Experiment gives CuO (C2/c) a volume of 10.11 Å³/atom (diffraction). According to rVV10, CuO (Pnma) has a volume of 10.8 Å³ per atom.

At the TM level, ZrHfRu2 (Fm-3m) shows a volume of 16.9 Å³ per atom.

According to DFT (LDA), CuPd₂ (I4/mmm, no. 139) has a volume of 13.1 Å³ per atom.

When Cu2InSc (Fm-3m) is measured, the volume is 16.09 Å³/atom (diffraction). According to HSE12s, Cu₂InSc (Immm, no. 71) has a volume of 16.5 Å³ per atom.